Experiment gives SrO (Fm-3m) a shear modulus of 59.1 GPa (rock salt, single crystal, 298 K, Hill average from single-crystal constants, ultrasonic pulse), a Young's modulus of 146.9 GPa (240 K, Hill average of single-crystal elastic constants), a C11 of 172.6 GPa (single crystal, 200 K), a C12 of 46 GPa (rocksalt) and a C44 of 59 GPa (rock salt, single crystal). When B1 SrO is calculated with PET-OMAD-S (machine-learned potential), the shear modulus (Hill average) is 55.85 GPa, the Young's modulus (Hill average) is 138.4 GPa, the elastic constant C11 is 173.5 GPa, the elastic constant C12 is 45.69 GPa, the elastic constant C44 is 51.05 GPa and the highest zone-centre vibration of the computed cell is 293.8 cm⁻¹.
We ran LDA on tetragonal ordered In₀.₅Al₀.₅P (space group P4̄m2, tetragonal) (using the GaAlP₂ cell parameters) and found that its mean electron mass is 0.32 electron masses.
We ran PET-OMAD-S (machine-learned potential) on tetragonal PtS (space group P4₂/mmc, tetragonal) and found that its shear modulus (Hill average) is 29.25 GPa, its Young's modulus (Hill average) is 81.86 GPa, its elastic constant C11 is 183.2 GPa, its elastic constant C12 is 66.99 GPa, its elastic constant C13 is 129.3 GPa and its elastic constant C33 is 291.0 GPa.
In the lab, Nb (Im-3m) shows a volume of 18.56 Å³/atom (diffraction). When Nb is calculated with PBEsol, the volume is 17 Å³ per atom.
When trigonal BAl₂P₂As (space group P3m1, trigonal) is calculated with PET-MAD-S 1.6 (machine-learned potential), the lowest optical phonon at the zone centre (negative if imaginary) is 101.8 cm⁻¹, the mean lattice thermal conductivity at 300 K is 60.13 W/(m K), the lattice thermal conductivity across the c axis at 300 K is 64.45 W/(m K), the lattice thermal conductivity along the c axis at 300 K is 51.51 W/(m K) and the mean lattice thermal conductivity at 300 K with a single isotope of each element is 60.55 W/(m K).
We ran LDA on tetragonal YScAl₂N₄ (space group P4mm, tetragonal) and found that its volume is 11 Å³ per atom.
When B2 RuGa (space group Pm3̄m, cubic) ((110) biaxial strain, ε = -1%) is calculated with PBEsol, the density of states within about 0.2 eV of the Fermi level is 0.872 states/eV per atom, the mean Fermi velocity is 4.873 10⁵ m/s, the Drude plasma energy (mean over directions) is 7.625 eV, the resistivity times mean free path, ρλ (mean over directions) is 5.634 10⁻¹⁶ Ω m², the energy relative to the unstrained cell is 3.429 meV/atom and the mean in-plane stress, positive in tension is -4.285 GPa.
We ran HSE06@PBE on InAlPAs (space group Pmm2) (-1.5% biaxial strain in the (001) plane, other dimensions held) and found that its calculated band gap is 1.7 eV.
Experimentally, CuAlO2 (R-3m) has a bulk modulus of 200 GPa (high-pressure X-ray diffraction). When delafossite CuAlO2 (space group R-3m) is calculated with PET-OMat-S (machine-learned potential), the bulk modulus is 166 GPa.
When trigonal ordered Ge₀.₇₅Si₀.₂₅ (space group P3m1, trigonal) is calculated with r2SCAN, the lattice constant a is 3.948 Å, the lattice constant c is 6.522 Å, the density is 4.638 g/cm³, the mean distance to the nearest neighbour is 2.418 Å, the shortest distance from Ge to its first shell of neighbours is 2.412 Å and the longest distance from Ge to its first shell of neighbours is 2.467 Å.
When Hf2Pd (space group I4/mmm) (+1% biaxial strain in the (001) plane, other dimensions held) is calculated with PBEsol, the calculated band gap is 0.0 eV.
When A15 Mo₃Ir is calculated with r2SCAN, the volume is 15 Å³ per atom.